DFT results

LaGe (space group Cmcm)
functional: HSE
calculated band gap: 0.0 eV
experimental value: LaGe (Pnma): band gap 0 eV (a metal, no gap)

HfTi7C2N2 (space group Pmm2), Si at the C position (Si_C) (site 2 of 2), on 1 of 8 sublattice sites
functional: HSE
density of states within about 0.4 eV of the Fermi level: 0.389 states/eV per atom

Sc2InF7 (space group Cmmm)
functional: B3LYP
onset of strong absorption (10 per μm): 6.019 eV
reflectance at 589 nm: 5.972 %
refractive index at 589 nm: 1.647
extinction coefficient at 589 nm: 0.000
refractive index at 193 nm: 2.191
extinction coefficient at 193 nm: 0.578

Li2BaCd2Si2 (space group C2/m)
functional: PET-OMat-S (machine-learned potential)
volume: 23 Å³ per atom

Zr8Bi (space group I4/mmm), neutral Bi self-interstitial (Bi_i), in the zirconium-rich limit, using a cell of 27 atoms
functional: AM05
remark: doubtful: it includes the strain energy of another functional's geometry
formation energy: 3.9 eV

BaAuZnIn (space group R3m), Cd at the In position (Cd_In), on 1 of 8 sublattice sites
functional: HSE03
density of states within about 0.4 eV of the Fermi level: 0.577 states/eV per atom

Ag2ZnSnS4 (space group I-42m), Ta substituting for Ag, 1 in 10
functional: DD-r2SCANH
calculated widest gap near the Fermi level: 1.340 eV
calculated gap between filled and empty levels: 1.340 eV

ScZrBi (space group P4/nmm), (001) facet, t_film = 7.9 Å
functional: r²SCAN
surface energy: 0.7 J/m²

Y6RhIn2 (space group P-62m), neutral Y on the In site (Y_In), 27-site supercell
functional: HSE12s
density of states within about 0.4 eV of the Fermi level: 1.061 states/eV per atom

FeCoPtNi (space group I-4m2)
functional: MS-B86bl
remark: doubtful: it includes the strain energy of another functional's geometry
formation energy: -0.2 eV per atom

ordered Ga0.5Al0.5P (space group C2), Hg at the Al position (Hg_Al) (site 2 of 3), on 1 of 9 sublattice sites
functional: r2SCAN+SOC
remark: doubtful: it includes the strain energy of another functional's geometry
substitution energy: 2.6 eV

Pt7Pd (space group Fm-3m), Ag at the Pt position (Ag_Pt) (next to 12 Pt), on 1 of 28 sublattice sites
functional: LDA
remark: doubtful: it includes the strain energy of another functional's geometry
substitution energy: 0.4 eV

Ti6W3Co2Ni (space group Cmmm)
functional: PET-OMat-S (machine-learned potential)
formation energy: -0.2 eV per atom

β-Ge3N4 (space group P6_3/m), Ir at the Ge position (Ir_Ge), on 1 of 18 sublattice sites
functional: GGA-PBEsol
remark: doubtful: two programs disagree under PBEsol
substitution energy: 4.4 eV

Zr5Te6 (space group P-3m1), La at the Zr position (La_Zr) (site 1 of 4), on 1 of 15 sublattice sites
functional: LDA
density of states within about 0.4 eV of the Fermi level: 0.672 states/eV per atom

ordered Hf0.2Zr0.8Co (space group P4/mmm), Sc at the Zr position (Sc_Zr) (site 1 of 2), on 1 of 16 sublattice sites
functional: GGA-PBEsol
remark: doubtful: the average over energy may be far from the value at the Fermi level itself, and can even change the other way
spin polarisation near the Fermi level: -1.12 %

Ba2SH2 (space group P-3m1), Se at the S position (Se_S), on 1 of 6 sublattice sites
functional: LDA
remark: doubtful: it includes the strain energy of another functional's geometry
substitution energy: 0.4 eV

TmS (space group Fm-3m), (001) facet, t_film = 5.5 Å
functional: PBEsol+SOC
surface energy: 0.7 J/m²

Ti2CF2 (space group P-3m1), sheet, 2 layers
functional: rVV10
work function: 4.9 eV

BaCdS2 (space group Pnma), neutral S vacancy defect (Vac_S) (6-fold site), 32-site supercell
functional: GGA-PBEsol
remark: doubtful: a label or description may not fit the structure that was computed
mean outward shift of the defect site's first shell of neighbours: -0.135 Å

ScPd4ZnIn2 (space group Immm)
functional: MACE-MPA-0 (machine-learned potential)
remark: doubtful: it relaxed to a cell whose proportions differ from the given one's by over 8%
elastic Debye temperature: 230.4 K

LaIrGe2Si (space group I4mm), neutral Ge on the Si site (Ge_Si), 25-site supercell, all Δμ = 0 relative to the elemental phases
functional: r²SCAN
formation energy: 0.1 eV

monazite-type CaSO4 (space group P21/c), V substituting for S, 1 in 4
functional: r²SCAN
net spin moment of the cell: 1 μB
largest spin moment on one atom: 0.639 μB

Zn2CdIn3P3Se3 (space group Cm)
functional: GGA-PBEsol
volume: 25 Å³ per atom